## HfLu2O5 [No. 63]
PBEsol results
harmonic mean of the directional hole effective masses: 1.588 m₀
isotropic shear modulus μ (Hill approximation): 56.79 GPa
polycrystalline Young's modulus (Hill): 152.3 GPa
isotropic Poisson ratio (VRH): 0.341
vL (polycrystal): 5.224 km/s

## Al3In2Sb4As [No. 160]
MN15-L results
calculated band gap: 0.32 eV

## Pt8Co [No. 139], at 5 GPa
MEAM (force field) results
remark: without LO-TO splitting
highest Γ-point phonon frequency: 193 cm⁻¹

## Heusler Co2MnGa [Fm-3m], +1.6% uniaxial strain along [110], other dimensions held
PBEsol results
remark: without LO-TO splitting
highest Γ-point phonon frequency: 270 cm⁻¹
lab value: Co2MnGa (Fm-3m): highest zone-centre phonon = 260 cm⁻¹ (film, room-temperature infrared reflectance and transmittance)

## SnZn2Te2Se2 [No. 3], at 6 GPa
PET-OMat-S (machine-learned potential) results
average volume per atom: 25.9 Å³/atom

## ZnTiZr2 [No. 123]
PBEsol results
average volume per atom: 18.8 Å³/atom

## Mo2AgLaO8 [No. 82], at 5 GPa
PBEsol results
εs: 14.1

## V4Zr3HfGe4 [No. 107]
PBEsol results
remark: without LO-TO splitting
highest Γ-point phonon frequency: 316 cm⁻¹

## B2 AlRu [No. 221], +1.5% biaxial strain in the (110) plane
HSE06 results
calculated band gap: 0.00 eV
lab value: unstrained AlRu (Pm-3m): band gap = 0 eV (metallic, no gap)

## TaZrSe3Te [No. 156], at 4 GPa
LDA+SOC results
mean density of states in a window of roughly ±0.2 eV centred on EF: 0.732 states/eV per atom

## AlNiMoNb [No. 216]
RPA@r2SCAN results
ΔEf: -0.11 eV/atom

## Zn4MgSeTe4 [No. 44]
LDA results
conduction-band effective mass: 0.09 m₀